formula; symmetry; case; theory; volume [Å³/atom]; expt.
Zn₂AgTi; #225; -; PBEsol+SOC; 14.8; -
NiAs-type VS; P63/mmc; at 2.5 GPa; SevenNet-l3i5 (machine-learned potential); 13.1; VS (P63/mmc) at ambient pressure: volume 14.21 Å³/atom (diffraction)